DFT results

Calculations on scheelite-type PbWO4 (at 6 gigapascals) with DFT (r2SCAN) yield a lattice constant a of 5.386 Å, a lattice constant c of 11.63 Å, a density of 8.955 g/cm³ and a mean distance to the nearest neighbour of 1.909 Å. Experimentally, PbWO4 (stolzite, tetragonal, I41/a) at ambient pressure has a density of 8.24 g/cm³ (298 K). Experimentally, PbWO4 (tetragonal, I41/a) at ambient pressure has a = 5.44, c = 12.01 Å. Calculations on Sc2GaN3 (P-3m1) with PET-MAD-S 1.6 (machine-learned potential) yield a shear modulus (Hill average) of 122.3 GPa, a Young's modulus (Hill average) of 309.2 GPa, an elastic constant C11 of 433.3 GPa, an elastic constant C12 of 135.6 GPa, an elastic constant C13 of 100.3 GPa and an elastic constant C33 of 430.5 GPa. With HSE06@PBE, we obtain for a 2D form of ordered GaSe0.5S0.5 a calculated smallest direct gap of 2.979 eV. With SevenNet-0 (machine-learned potential), we obtain for TiSiC2 (R3m) a shear modulus (Hill average) of 68.47 GPa, a Young's modulus (Hill average) of 183.5 GPa, an elastic constant C11 of 315.4 GPa, an elastic constant C12 of 144.8 GPa, an elastic constant C13 of 129.7 GPa and an elastic constant C33 of 282.1 GPa. With DFT (PBE), we obtain for wurtzite ZnO (P6_3mc) (at 20 gigapascals) (remark: doubtful) a mean electronic relative permittivity of 4.952. Experiment gives ZnO (wurtzite, P63mc) at ambient pressure an electronic permittivity of 3.75. Calculations on GeSi14C (P3m1) (-0.8% [11-20] uniaxial strain) with GFN1-xTB (tight binding) (remark: doubtful: this method may have relaxed the cell to another structure than the given one) yield a density of states within about 0.4 eV of the Fermi level of 0.111 states/eV per atom, an energy relative to the unstrained cell of -8.018 meV/atom and a uniaxial stress, positive in tension of 0.595 GPa. With PET-OMat-S (machine-learned potential), we obtain for rock-salt CrN (remark: not the ground state) a shear modulus (Hill average) of 136.1 GPa, a Young's modulus (Hill average) of 333.3 GPa, an elastic constant C11 of 454.4 GPa, an elastic constant C12 of 75.72 GPa, an elastic constant C44 of 108.8 GPa and a Poisson's ratio (Hill average) of 0.225. As measured, CrN (Fm-3m) has a Young's modulus of 400 GPa (298 K). As measured, CrN (Fm-3m) has a C11 of 540 GPa (film, X-ray diffraction strain analysis of a polycrystalline coating) and a Poisson's ratio of 0.22 (film). Calculations on TbAg2Ga (Fm-3m) (-1.6% [001] uniaxial strain) with DFT (PBEsol) yield a calculated band gap of 0.00 eV. With DFT (PBE), we obtain for MnFe7 (P2/m) (+2% biaxial strain parallel to (001)) a volume of 11.7 Å³/atom. Calculations on Li2TiO3 (Immm) (applied [001]–[100] shear of +3.38%) with DFT (PBEsol) yield a mean distance to the nearest neighbour of 1.967 Å, a shortest distance from O to its first shell of neighbours of 1.956 Å and a longest distance from O to its first shell of neighbours of 2.252 Å. Calculations on ordered GaP0.25As0.75 (R3m) (uniaxial strain ∥ [0001]: -4.5%, transverse dimensions constant) with DFT (PBE) yield a mean distance to the nearest neighbour of 2.396 Å, a shortest distance from As to its first shell of neighbours of 2.417 Å and a longest distance from As to its first shell of neighbours of 2.445 Å. Calculations on wurtzite InBi with DFT (PBEsol) yield a volume of 38.5 Å³/atom. When InBi (P4/nmm) is measured, the volume is 29.88 Å³/atom (diffraction). Calculations on InVO3 (R3c) with WC yield a net magnetic moment of 0.39 μB/atom. With DFT (PBE), we obtain for MgZnO2 (P3m1) (-2.4% uniaxial strain along [11-20], other dimensions held) (remark: without LO-TO splitting) a highest zone-center phonon frequency of 539 cm-1. With DFT (PBE), we obtain for zinc-blende InP (F-43m) a volume of 26.4 Å³/atom. In the lab, InP (F-43m) shows a volume of 25.27 Å³/atom (diffraction). With DFT (PBEsol), we obtain for YAlO3 (R-3c) (initialized in the R3c phase) a formation energy of -3.39 eV/atom. Experiment gives YAlO3 (perovskite, Pnma) a formation enthalpy of -1813.4 kJ/mol (298 K). Calculations on a 2D form of Bi2Se3 (under an in-plane biaxial strain of +1%) with DFT (PBE) yield a mean distance to the nearest neighbour of 2.931 Å, a height between the outermost atoms of 6.965 Å, a shortest distance from Se to its first shell of neighbours of 2.885 Å and a longest distance from Se to its first shell of neighbours of 3.114 Å. With PBE+D3(BJ), we obtain for TiMo3S8 (P-6m2) (-2% biaxial strain parallel to (0001)) a volume of 16.9 Å³/atom. Calculations on Ba6PbSnO2 (P4/mmm) with DFT-LDA yield a formation energy of -1.57 eV/atom. With DFT (PBE), we obtain for BaNi9P5 (P6_3/mmc) a volume of 13.3 Å³/atom. With DFT (r2SCAN), we obtain for Na2Ni2B2O7 (Cc) a net magnetic moment of 0.00 μB/atom. Calculations on ordered In0.2Al0.8P (R3m) (+1% [0001] uniaxial strain) with DFT (PBE) yield a hole mass (harmonic mean over directions) of 0.382 m_e. Calculations on Sr2TiRuO6 (P4/mmm) with r²SCAN+rVV10 (remark: doubtful) yield a spin polarisation near the Fermi level of -86.89 % and a largest spin moment on one atom of 1.449 μB. Calculations on KCl (Fm-3m) (at 3 gigapascals) with GW (G0W0 from LDA) yield a calculated band gap of 8.10 eV. As measured, KCl (rocksalt, Fm-3m) at ambient pressure has a band gap of 8.4 eV.